Simulation summary

Formula & Symmetry & Case & Functional & Remark & Result & measured \\
\hline
In$_4$GaAlN$_6$ & Cm, #8 & - & GFN1-xTB (tight binding) & - & volume per atom 15.5 A^3/atom & - \\
Nb$_3$AsP$_2$ & C2, #5 & +1.6% biaxial strain parallel to (001), zero out-of-plane strain & optB88-vdW & - & computed E$_g$ 0.00 eV & - \\
Ge$_2$BiSbTe$_5$ & Cm, #8 & -0.75% (001) biaxial strain & DFT (PBEsol) & - & ΔE vs. the undeformed cell 1.182 meV/atom; half-trace of the in-plane stress tensor (compression negative) -0.775 GPa & - \\
Si$_4$Ge$_3$C & P$\bar{4}$3m, #215 & -1.5% [111] uniaxial strain & DFT (PBE) & - & volume per atom 18.4 A^3/atom & - \\
Ga$_4$AsSb$_3$ & Amm2, #38 & Amm2 configuration, 42% heteroatomic pairs & DFT (PBE) & - & formation energy from the elements -0.18 eV/atom & - \\
B1 BaSe & - & external pressure of 1 GPa & DFT (PBEsol) & - & volume per atom 34.5 A^3/atom & BaSe (Fm-3m) at ambient pressure: volume 35.94 Å³/atom (diffraction) \\
Pb6S5Se & P-3m1 & - & DFT-LDA & doubtful: it includes the strain energy of another functional's geometry & formation energy from the elements -0.59 eV/atom & - \\
Sc$_4$InN$_5$ & R$\bar{3}$m, #166 & -1.6% (0001) biaxial strain & DFT (PBEsol) & - & strain component in the direction normal to (0001) 0.794 % & - \\
NbS2Cl2 & - & sheet, on the lattice of NbS2Br2 & DFT-LDA & - & EA 4.41 eV & - \\
Pb$_2$LaNbO$_6$ & C2/m, #12 & +1% biaxial strain parallel to (010), zero out-of-plane strain & DFT (PBE) & - & electron effective mass 0.37 m_0 & - \\
Sn$_2$SbTaO$_6$ & Amm2, #38 & - & HSE06 hybrid DFT & - & computed E$_g$ 1.94 eV & - \\
Mn$_2$CoNi & Pmmm, #47 & - & DFT (PBE) & - & mean density of states in a window of roughly ±0.4 eV centred on E$_F$ 1.248 states/eV per atom; highest spin moment of any atom 2.147 μ_B & - \\